Sr2HfTiO6 (P4/mmm) by GGA-PBE -> formation energy per atom -3.28 eV per atom
MgLi$_{6}$I$_{8}$ (Fm$\bar{3}$m) by WC (remark: doubtful: it includes the strain energy of another functional's geometry) -> formation energy per atom -1.37 eV per atom
AlZnRe$_{2}$ (P4/mmm) by SevenNet-l3i5 (machine-learned potential) -> formation energy per atom 0.13 eV per atom
Ge$_{5}$Se$_{4}$Te (C2/m) by PET-OMat-S (machine-learned potential) -> formation energy per atom -0.17 eV per atom
ReSSe (R3m) by RPBE (remark: doubtful: it includes the strain energy of another functional's geometry) -> formation energy per atom -0.06 eV per atom
V$_{3}$DyCs$_{4}$S$_{9}$ (R3) by GGA-PBE -> formation energy per atom -1.45 eV per atom
Be$_{2}$LiGe$_{2}$ (P4/nmm) by SCAN (remark: doubtful: it includes the strain energy of another functional's geometry) -> formation energy per atom -0.02 eV per atom
FeHfGe (P$\bar{6}$2m) by GGA-PBE (remark: doubtful: it includes the strain energy of another functional's geometry) -> formation energy per atom -0.46 eV per atom
ScYO$_{3}$ (Pmm2) by MACE-MPA-0 (machine-learned potential) -> formation energy per atom -3.39 eV per atom
SnCu$_{2}$S$_{3}$ (Cm), Cm atomic arrangement by GGA-PBE -> formation energy per atom -0.29 eV per atom [expt.: SnCu2S3 (Cc): formation enthalpy -264 kJ/mol (from its formation enthalpy from sulphides)]
WNbS$_{2}$Se$_{2}$ (P3m1) by r²SCAN+rVV10 (remark: doubtful: it includes the strain energy of another functional's geometry) -> formation energy per atom -0.93 eV per atom
PdSr$_{4}$O$_{6}$ (R$\bar{3}$c) by GGA-PBE -> formation energy per atom -2.22 eV per atom
HgCsBr$_{3}$ (P6$_{3}$/mmc) by LDA (remark: doubtful: it includes the strain energy of another functional's geometry) -> formation energy per atom -1.30 eV per atom
NbHfSr$_{2}$O$_{6}$ (P4/mmm) by GGA-PBEsol -> formation energy per atom -3.20 eV per atom
Ge2SbGaTe5 (P3m1) by r²SCAN (remark: doubtful: it includes the strain energy of another functional's geometry) -> formation energy per atom -0.09 eV per atom
LiMnP2O7 (P21) by PBE+U -> formation energy per atom -2.59 eV per atom
AlLuO$_{3}$ (R3m) by SevenNet-0 (machine-learned potential) -> formation energy per atom -3.33 eV per atom
Eu2Pd3P5 (Ibam) by PBE+U -> formation energy per atom -0.70 eV per atom
W$_{2}$Sr$_{3}$O$_{9}$ (R$\bar{3}$c) by GGA-PBE (remark: doubtful: it includes the strain energy of another functional's geometry) -> formation energy per atom -2.58 eV per atom
Pb$_{6}$SiC$_{5}$ (Cm) by GGA-PBEsol -> formation energy per atom 1.14 eV per atom
Nb$_{2}$Ta$_{2}$AsP$_{3}$ (C2) by LAK (remark: doubtful: it includes the strain energy of another functional's geometry) -> formation energy per atom -0.85 eV per atom
Na2TaNbO6 (R3) by GGA-PBE -> formation energy per atom -2.58 eV per atom
Zn$_{3}$Cd$_{2}$Se$_{2}$Te$_{3}$ (R3m) by PET-OMAD-S (machine-learned potential) -> formation energy per atom -0.45 eV per atom
Ag2NiFeF7 (Imma) by PBE+U -> formation energy per atom -2.06 eV per atom
WB$_{2}$ (R$\bar{3}$m) by LDA (remark: doubtful: it includes the strain energy of another functional's geometry) -> formation energy per atom -0.43 eV per atom
beta-Si$_{3}$N$_{4}$, initialized in the P63/m phase by MACE-MPA-0+D3(BJ) (machine-learned potential) -> formation energy per atom -1.29 eV per atom [expt.: formation enthalpy -828 kJ/mol (powder, 298.15 K, fluorine combustion calorimetry)]
ZrAl$_{2}$PbO$_{6}$ (P4/mmm) by MACE-MPA-0+D3(BJ) (machine-learned potential) -> formation energy per atom -2.71 eV per atom
HfSiC$_{2}$ (P3m1) by GGA-PBEsol -> formation energy per atom -0.09 eV per atom
WTiO$_{5}$ (I4mm) by GGA-PBEsol -> formation energy per atom -2.44 eV per atom
Cu$_{2}$CaP$_{2}$ (I4/mmm) by MACE-MPA-0 (machine-learned potential) -> formation energy per atom -0.58 eV per atom
PbGe$_{4}$SiN$_{8}$ (C2/m) by GGA-PBEsol (remark: doubtful: it includes the strain energy of another functional's geometry) -> formation energy per atom 0.04 eV per atom
Ga$_{3}$N$_{2}$P (Imm2) by r²SCAN (remark: doubtful: it includes the strain energy of another functional's geometry) -> formation energy per atom -0.44 eV per atom